Computed values

1. ZnCN2 [R-3m, No. 166]: HSE06 calculated band gap 3.46 eV; vs observed: ZnCN2 (I-42d): band gap 4.32 eV (indirect gap)
2. Rb2Ra2S3 [C2/m, No. 12]: r²SCANh volume 43.5 Å³/atom